First-principles data

1. C11b molybdenum digermanide, Pb-for-Ge substitution, 1 in 18: LDA (remark: doubtful: the average over energy may be far from the value at the Fermi level itself, and can even change the other way) density of states within about 0.4 eV of the Fermi level 0.283 states/eV per atom
2. orthorhombic Y$_{4}$Sc$_{3}$InN$_{8}$ (space group Imm2), Hf-for-Y substitution (site 4 of 4), 1 in 8: r2SCAN+SOC computed widest gap near the Fermi level 0.596 eV, computed gap between filled and empty levels 0.000 eV
3. (10$\bar{1}$0)-oriented hexagonal MgScGa surface (space group P6$_{3}$/mmc), 12.3 Å film: r²SCAN computed band gap 0.00 eV
4. orthorhombic Sr$_{2}$Ag$_{3}$ZnAl$_{4}$ (space group C222), Li-for-Ag substitution (4-fold site), 1 in 9: r²SCAN density of states within about 0.4 eV of the Fermi level 0.434 states/eV per atom
5. (100)-oriented orthorhombic MoIr$_{2}$ surface (space group Pnma), 4.8 Å film: HSE work function 5.00 eV
6. trigonal Ta$_{4}$CrMo$_{5}$C$_{4}$N$_{6}$ (space group P3m1), close pair: r²SCAN density of states within about 0.4 eV of the Fermi level 0.183 states/eV per atom, spin polarisation near the Fermi level 19.44 %, net spin moment of the cell 2.316 μB, largest spin moment on one atom 2.152 μB
7. rhombohedral ordered InSe$_{0.75}$S$_{0.25}$ (space group R3m): HSE06+D3(BJ) computed widest gap near the Fermi level 1.248 eV, computed gap between filled and empty levels 1.248 eV
8. monoclinic Ru$_{2}$PtAg (space group Cm), neutral antisite Pt on the Ag sublattice, 36-atom cell, from the pure elements: r²SCAN defect formation energy -0.31 eV
9. orthorhombic Mg$_{5}$La$_{6}$Ag (space group Cmmm): r2SCAN+SOC (remark: doubtful: it includes the strain energy of another functional's geometry) energy of formation -0.14 eV per atom
10. orthorhombic ZrRh (space group Cmcm): r2SCAN+rVV10 volume 17.9 Å³ per atom [experiment: ZrRh (Pm-3m): volume = 17.89 Å³/atom (diffraction)]
11. monoclinic ZrTi$_{3}$Co$_{4}$Ge$_{4}$ (space group Cm): r²SCAN density 7.358 g/cm³, mean distance to the nearest neighbour 2.418 Å, lattice constant a 14.20 Å, lattice constant b 3.995 Å, lattice constant c 6.931 Å, β of the conventional cell 119.1 °
12. (101)-oriented tetragonal La$_{5}$In$_{3}$ surface (space group I4/mcm), 5.5 Å film: GGA-PBEsol density of states within about 0.2 eV of the Fermi level 1.298 states/eV per atom
13. (100)-oriented tetragonal SrPdAuSn$_{2}$ surface (space group P4/nmm), 7.0 Å film: LDA (remark: doubtful: it includes the strain energy of another functional's geometry) surface energy 1.07 J/m²
14. hexagonal ordered K$_{0.5}$Na$_{2.5}$P (space group P$\bar{6}$m2): LDA (remark: doubtful: the gap is so narrow that the bands may be crossed or inverted) computed band gap 0.05 eV
15. SnSi4Ge5 (space group R3m), Ga substituting for Si (site 1 of 4), 1 in 16: WC density of states within about 0.4 eV of the Fermi level 0.091 states/eV per atom
16. tetragonal CaYPd$_{6}$ (space group P4/mmm), La-for-Ca substitution, 1 in 4: r2SCAN+SOC density of states within about 0.4 eV of the Fermi level 0.603 states/eV per atom